Computed values

compound, symmetry, theory, remark, result, lab value
Sc4TiAsTe2, P2/m, r2SCAN, not the ground state, crystallographic density Dx 4.814 g/cm3; average nearest-neighbor distance 2.793 Å; cell length a 6.681 Å; lattice parameter b 3.858 Å; c-axis lattice parameter 7.783 Å; angle between the a and c axes of the conventional cell 106.4 degrees, -
CuBiOTe, P4/nmm, r2SCAN, -, crystallographic density Dx 8.827 g/cm3; average nearest-neighbor distance 2.501 Å; cell length a 4.030 Å; c-axis lattice parameter 9.638 Å; mean Bi-site bond distance (CN = 4) 2.355 Å, "a = 4.039, c = 9.527 Å (293 K, neutron powder diffraction)"
Ba2AgNiSb2, P-6m2, PBEsol, -, crystallographic density Dx 6.551 g/cm3; average nearest-neighbor distance 2.931 Å; cell length a 4.579 Å; c-axis lattice parameter 9.559 Å; mean Ag-site bond distance (CN = 3) 2.644 Å, -
CuAuAgIn, #216, r2SCAN, -, crystallographic density Dx 11.83 g/cm3; average nearest-neighbor distance 2.803 Å; cell length a 6.473 Å; mean Cu-site bond distance (CN = 8) 2.803 Å, -
Sn7SSe5Te, #160, r2SCAN, -, crystallographic density Dx 5.852 g/cm3; average nearest-neighbor distance 2.892 Å; cell length a 4.255 Å; c-axis lattice parameter 75.22 Å; average Sn-site bond length (first coordination sphere) 3.029 Å, -
TiAg2Pt, P4/mmm, PBEsol, -, crystallographic density Dx 11.85 g/cm3; average nearest-neighbor distance 2.678 Å; cell length a 3.787 Å; c-axis lattice parameter 4.482 Å; mean Ag-site bond distance (CN = 12) 2.849 Å, -
SrLi2Pd, #63, r2SCAN, -, crystallographic density Dx 3.660 g/cm3; average nearest-neighbor distance 2.791 Å; cell length a 4.280 Å; lattice parameter b 10.96 Å; c-axis lattice parameter 8.047 Å; mean Li-site bond distance (CN = 6) 2.799 Å, -
GePTe3, #148, rev-vdW-DF2, -, crystallographic density Dx 5.621 g/cm3; average nearest-neighbor distance 2.612 Å; cell length a 6.965 Å; c-axis lattice parameter 20.52 Å; mean P-site bond distance (CN = 6) 2.872 Å, -